At the DFT-PBEsol level, NaBaCeBiO6 (F-43m, no. 216) shows an enthalpy of formation of -2.2 eV/atom.

According to DFT-PBEsol, In4ScAlN6 (P3m1, no. 156) (at p = 15 GPa) has a relative volume variation of -8.178 %.

According to PBE+D3(BJ), MoSSe (P-6m2, no. 187) (-0.5% [0001] uniaxial strain) (remark: without LO-TO splitting) has a highest phonon wavenumber at q = 0 (without LO–TO splitting) of 456 cm⁻¹. As measured, MoSSe (P3m1) has a highest zone-centre phonon of 442 cm⁻¹ (film, 1 layer, 10 K, Raman).

At the MACE-MPA-0 (machine-learned potential) level, InScN2 (P4/mmm, no. 123) shows an elastic stiffness constant C44 of 119.7 GPa.

According to r2SCAN+rVV10, PtSSe (C2/m) (remark: doubtful: the result may owe much to the strain of another method's geometry) has a density of states within about 0.2 eV of the Fermi energy of 0.099 states/eV per atom.

According to DFT-PBE, WMo3N2 (Imm2, no. 44) (biaxially strained by +0.8% in the (100) plane) has a longest N–neighbour distance in the first coordination sphere of 2.154 Å and a (100) out-of-plane strain of -0.406 %.

According to DFT-PBEsol, Ca2AsH (P4/mmm, no. 123) has an enthalpy of formation of -0.9 eV/atom.

According to TPSS, Ga4PAs3 (P3m1) (remark: doubtful: it includes the strain energy of another functional's geometry) has an enthalpy of formation of -0.3 eV/atom.

According to DFT (LDA), 2H-WS2 (P63/mmc) has an atomic volume of 17 Å^3/atom. In experiments on it, the volume is 17.68 Å³/atom (diffraction).

At the DFT-PBE level, IrRuCo2 (P4/mmm, no. 123) (lattice parameters set to TaRuCo2 values) shows a theoretical band gap of 0.0 eV.

At the DFT-PBE level, ZrHfO4 (P-4m2, no. 115) (lattice parameters set to ZrTiO4 values) shows a mean NN distance of 2.052 Å and a Hf-site bond length averaged over the 4 nearest neighbours of 2.052 Å.

According to DFT-PBEsol, GaAl2As3 (Cmcm, no. 63) (at p = 6 GPa) has a density of states within about 0.4 eV of the Fermi energy of 0.379 states/eV per atom.